DFT results

r2SCAN predicts that Pb4SnSe5 [R-3m] (under an applied pressure of 1.5 GPa) has a volume of 28.3 Å³/atom.
r2SCAN gives Cu4ZnCdSn2S8 [C2] (-1% equibiaxial strain in (001)) an energy relative to the unstrained cell of 1.788 meV/atom and a mean in-plane stress, positive in tension of -1.278 GPa.
GFN1-xTB (tight binding) predicts that Pd7Cd [Fm-3m] (under biaxial strain of +2.4% in the (110) plane, other dimensions fixed) has an energy relative to the unstrained cell of 15.17 meV/atom and a mean in-plane stress, positive in tension of 5.552 GPa.
PBEsol predicts that YCu2Sn2 [P4/nmm] (under biaxial strain of +2% in the (001) plane, other dimensions fixed) (remark: doubtful) has a density of states within about 0.2 eV of the Fermi level of 0.329 states/eV per atom.
HSE06 predicts that Sc2PSe [Pmmn] (-0.75% biaxial strain in the (001) plane) has a volume of 19.2 Å³/atom.
HSE06 predicts that β-SrSi2 [I4_1/amd] (remark: doubtful: it includes the strain energy of another functional's geometry) has a formation energy of -0.34 eV/atom. Measurements on it find a formation enthalpy of -120.9 kJ/mol, or -0.4177 eV/atom (298 K, Knudsen effusion mass spectrometry and weight loss).
PBEsol predicts that Au2NiSn [R3m] ([1-100]–[0001] shear strain: +1.8%) has a computed band gap of 0.00 eV.
r2SCAN+D3(BJ) predicts that InGaS3 [P6_3/mmc] (remark: doubtful: it includes the strain energy of another functional's geometry) has a formation energy of -0.74 eV/atom.
r2SCAN gives Au2CuGe4 [R-3m] a formation energy of 0.16 eV/atom.
LAK predicts that Ba2CuFeO3S [P4/nmm] (-3.6% biaxial strain in the (100) plane) has a density of states within about 0.4 eV of the Fermi level of 0.092 states/eV per atom, a spin polarisation near the Fermi level of -32.68 % and a largest spin moment on one atom of 4.059 μB.
PBEsol predicts that Au2ZnSiS3Se [Cm] (remark: doubtful: it relaxed to a cell whose proportions differ from the given one's by over 8%) has a formation energy of -0.30 eV/atom.
EAM (force field) gives PtAgCuAl [Pmmm] ([010]–[100] shear strain: +1.5%) (remark: doubtful: it relaxed to a cell whose proportions differ from the given one's by over 8%) an energy relative to the unstrained cell of 0.728 meV/atom and a shear stress of 1.062 GPa.
PET-OMat-S (machine-learned potential) predicts that Fe2NiB3 [R32] has a formation energy of -0.06 eV/atom.
PBEsol gives CrFePt6 [P4/mmm] a density of states within about 0.2 eV of the Fermi level of 1.266 states/eV per atom, a spin polarisation near the Fermi level of 27.26 % and a largest spin moment on one atom of 3.187 μB.
r2SCAN predicts that Co3Ni8 [C2/m] has a density of states within about 0.4 eV of the Fermi level of 0.984 states/eV per atom, a spin polarisation near the Fermi level of -72.21 % and a largest spin moment on one atom of 1.924 μB.
r2SCAN+rVV10 predicts that Cu4P2O9 [Pnma] (same cell size and shape as Ni4P2O9) has a net magnetic moment of 0.27 μB/atom.